HSE06@PBE predicts that ordered Ga0.5Al0.5Sb0.25As0.75 (Fmm2, orthorhombic) (under +3.6% shear between [001] and [010]) has a theoretical direct band gap of 1.247 eV.
LDA gives AlN (F-43m, cubic) (lattice fixed to that of GaN) a theoretical direct band gap of 3.599 eV. When AlN (F-43m) is measured, the smallest direct gap is 5.93 eV (film, spectroscopic ellipsometry).
GGA-PBEsol gives ordered KTa0.5Nb0.5O3 (P4/mmm, tetragonal) a theoretical direct band gap of 1.940 eV.
PBE0 gives ordered Ge0.375Si0.625 (P3m1, trigonal) a theoretical direct band gap of 2.035 eV.
GW (G₀W₀@PBE) predicts that wurtzite GaN (P63mc) has a theoretical direct band gap of 2.750 eV. When it is measured, the band gap is 3.4 eV (2H).
TPSS predicts that anatase TiO2 (I41/amd, tetragonal) (under uniaxial strain of +1.2% in the [001] direction) has a theoretical direct band gap of 2.559 eV. Measurements on unstrained TiO2 (anatase, I41/amd) find a smallest direct gap of 3.5 eV.
LDA gives ordered K0.5Li0.5TaO3 (R3, rhombohedral) a theoretical direct band gap of 2.569 eV.
HSE03 gives ordered Sc0.5In0.5N (Pmmn, orthorhombic) a theoretical direct band gap of 2.704 eV.
HSE06@PBE predicts that Bi2AgRbO4 (C2, monoclinic) (lattice fixed to that of RbKBi2O4) has a theoretical direct band gap of 2.481 eV.
HSE06@PBE predicts that ZnSiN2 (R3m) (-2.4% biaxial strain in the (0001) plane, other dimensions held) has a theoretical direct band gap of 2.474 eV.
GW (G₀W₀@LDA) gives ordered Sn0.5Si0.5C (P-4m2, tetragonal) a theoretical direct band gap of 2.665 eV.
PBE+D4 gives ordered In0.25Ga0.75Se0.75S0.25 (P3m1, trigonal) (under +1.5% shear between [11-20] and [0001]) a theoretical direct band gap of 0.566 eV.
GW (G₀W₀@PBE) predicts that LaYAl2O6 (I-42m) has a theoretical direct band gap of 5.269 eV.
vdW-DF-C09 predicts that ordered Si0.5Ge0.5 (Cm, monoclinic) ((010) plane strained biaxially by -3%, remaining dimensions unchanged) has a theoretical direct band gap of 0.425 eV.
mBJ gives NbLaBa2O6 (C2/m, monoclinic) ((010) plane strained biaxially by -0.8%) a theoretical direct band gap of 4.159 eV.
LDA predicts that YLa3O6 (Cm, monoclinic) has a theoretical direct band gap of 3.892 eV.